Q: What does MACE-MPA-0+D3(BJ) (machine-learned potential) give for InScN2 [P3m1] (-2% uniaxial strain along [1-100])?
A: The energy relative to the unstrained cell is 2.253 meV/atom and the uniaxial stress, positive in tension is -2.391 GPa.

Q: What does DFT (PBEsol) give for KMgSb [P63mc, no. 186]?
A: The density is 2.642 g/cm³, the mean distance to the nearest neighbour is 3.038 Å, the lattice constant a is 4.803 Å, the lattice constant c is 11.65 Å and the mean distance from the Mg site to its 3 nearest neighbours is 2.789 Å.

Task: estimate the HSE03 result for SrGeTi2O6 [P4mm, no. 99].
Answer: calculated band gap 2.1 eV

Task: estimate the WC result for MgFeO2 [R-3m, no. 166].
Answer: density of states within about 0.2 eV of the Fermi level 0.437 states/eV per atom, mean Fermi velocity 1.963 10⁵ m/s, spin polarisation near the Fermi level -100 % and largest spin moment on one atom 3.558 μB

Q: What does DFT (PBEsol) give for Zn4Te3S [Cm]?
A: The energy of formation is -0.4 eV/atom.

Q: What does DFT (PBE) give for AgHTa2O6 [R3]?
A: The energy of formation is -1.9 eV/atom.

Q: What does DFT (PBEsol) give for NiFe [Pmmn, no. 59] (+2% biaxial strain parallel to (001))?
A: The net moment is 1.6 μB/atom.
Experimentally, unstrained Fe0.5Ni0.5 (alloy, Fm-3m) has a saturation moment per atom of 1.69 μB (experimental value quoted from Swartzendruber et al.).

Q: What does PET-OMAD-S (machine-learned potential) give for Hg5SSe2Te2 [R3m, no. 160]?
A: The energy of formation is -0.1 eV/atom.

Q: What does MACE-MPA-0 (machine-learned potential) give for iron [Im-3m, no. 229] (starting from orthorhombic Fmmm)?
A: The shear modulus (Hill average) is 98.90 GPa, the Young's modulus (Hill average) is 255.5 GPa, the elastic constant C11 is 292.3 GPa, the elastic constant C12 is 160.6 GPa, the elastic constant C44 is 129.8 GPa and the energy relative to the bcc structure is 0.00 meV/atom.
As measured, it has a shear modulus of 82 GPa (α, 293 K), a Young's modulus of 210 GPa (welded), a C11 of 237 GPa (α, single crystal), a C12 of 141 GPa (α, bcc, single crystal, 298 K) and a C44 of 116 GPa (α (ferrite), single crystal).

Q: What does DFT (PBEsol) give for HfZr3Ru2N6 [P-3m1, no. 164]?
A: The density of states within about 0.4 eV of the Fermi level is 0.480 states/eV per atom.

Q: What does rev-vdW-DF2 give for Li2ClI [Amm2, no. 38]?
A: The density is 3.044 g/cm³, the mean distance to the nearest neighbour is 2.555 Å, the lattice constant a is 3.878 Å, the lattice constant b is 3.831 Å, the lattice constant c is 12.94 Å and the mean distance from the Li site to its first shell of neighbours is 3.038 Å.

Task: estimate the PBE+D3(BJ) result for α-magnesium chloride (+2% biaxial strain parallel to (0001)).
Answer: calculated smallest direct gap 5.298 eV
When unstrained MgCl2 (R-3m) is measured, the band gap is 9.2 eV.

Task: estimate the DFT-LDA result for a sheet of HfSSe.
Answer: mean in-plane Young's modulus of the sheet 77.41 N/m

Q: What does DFT (PBEsol) give for Na2Mn2AsSb [P4mm, no. 99] (-0.75% biaxial strain parallel to (001))?
A: The lattice constant a is 4.131 Å, the lattice constant c is 7.283 Å, the density is 4.710 g/cm³, the mean distance to the nearest neighbour is 2.725 Å, the shortest distance from As to its first shell of neighbours is 2.497 Å and the longest distance from As to its first shell of neighbours is 2.497 Å.

Task: estimate the DFT (PBEsol) result for spinel MgRh2O4 (+2% biaxial strain parallel to (111)).
Answer: mean in-plane stress, positive in tension 5.042 GPa

Q: What does PBE+U give for Ag2Co3TaO8 [C2/m]?
A: The energy of formation is -1.5 eV/atom.